Calculated properties

Q: What does HSE06 give for Mg2LaYZn4In2 [No. 21]?
A: The heat of formation is -0.38 eV per atom.

Q: What does MACE-MPA-0 (machine-learned potential) give for the Ta-V-Pd-Al compound TaVPd2Al2 [No. 115]?
A: The heat of formation is -0.11 eV per atom.

Task: estimate the PBEsol result for Cd3PbSTe3 [No. 156] (using the Cd3HgSTe3 cell parameters) (remark: without LO-TO splitting).
Answer: highest phonon wavenumber at q = 0 (without LO–TO splitting) 276 cm-1

Task: estimate the optB88-vdW result for Cs2PdCl4 (cesium palladium chloride) [No. 123] (remark: doubtful).
Answer: orientationally averaged effective hole mass (harmonic average) 4.521 m0

Task: estimate the PBEsol result for NbS (niobium sulfide) [No. 194] (initial structure: wurtzite).
Answer: mean Fermi speed 3.693 10⁵ m/s, direction-averaged Drude plasma frequency 5.743 eV, free-carrier plasma energy in the ab plane 4.802 eV, Drude plasma energy ħω_p along the c axis 7.269 eV, mean ρ0 × λ over crystal directions 7.800 10⁻¹⁶ Ω m² and basal-plane ρλ 10.12 10⁻¹⁶ Ω m²

Task: estimate the r2SCAN result for delafossite CuAlO2 [R-3m].
Answer: volume per atom 9.9 Å^3/atom
In experiments on it, the volume is 10.04 Å³/atom (diffraction).

Q: What does HSE06 give for the Sc-Ga-Al compound Sc2GaAl [No. 225]?
A: The lowest zone-centre optic mode frequency (negative when imaginary) is 184.5 cm-1.

Q: What does PBEsol give for V2W2CN [No. 119] (using the Ti2W2CN cell parameters)?
A: The room-temperature resistivity is 68.4 μΩ cm.